First-principles data

Task: estimate the DFT-r2SCAN result for brannerite-type ZnV2O6 [C2/m] (at 2 GPa).
Answer: lattice constant a 9.209 Å, cell length b 3.494 Å, lattice parameter c 6.502 Å, density 4.537 g/cc, mean NN distance 1.745 Å and shortest bond length from O to its first coordination sphere 1.671 Å
In the lab, ZnV2O6 (C2) at ambient pressure shows a density of 4.38 g/cm³ (single crystal, X-ray density). In the lab, ZnV2O6 (monoclinic ambient phase, C2/m) shows a = 9.265, b = 3.524, c = 6.589 Å (300 K, powder XRD, on the paper's own axes).

Task: estimate the rSCAN result for MgGeSSe [#160].
Answer: mh* (harmonic average over directions) 0.699 m_e